HSE predicts that ArTl2PdF6 (space group I4/mmm) has a calculated least direct gap of 3.32 eV.

r²SCAN+rVV10 predicts that Li2AuBi (space group F-43m) has a volume of 18.9 Å³ per atom. Experiment gives it a volume of 18.38 Å³/atom (diffraction).

r²SCAN gives Fe2WO6 (space group P42/mnm) a volume of 10.6 Å³ per atom. In the lab, Fe2WO6 (Pbcn) shows a volume of 10.59 Å³/atom (diffraction).

r²SCAN+rVV10 gives K3Li2Be6F17 (space group R3) a density of 2.56 g/cm³, an energy above competing phases of 21 meV/atom and a cohesive energy of 4.99 eV/atom.

r²SCAN+U gives Cr5O12 (space group Pbcn) a volume of 14.1 Å³ per atom.

GGA-PBE predicts that TiVF6 (space group Fm-3m) has a density of 2.94 g/cm³, an energy above competing phases of -43 meV/atom and a cohesive energy of 5.36 eV/atom.

HSE gives K2FeSe2 (space group Ibam) a calculated band gap of 2.98 eV.

GGA-PBE predicts that CaCdSn (space group P63mc) has a density of 5.55 g/cm³, an energy above competing phases of -80 meV/atom, a cohesive energy of 2.46 eV/atom and a states at Fermi level of 0.13 per eV per atom.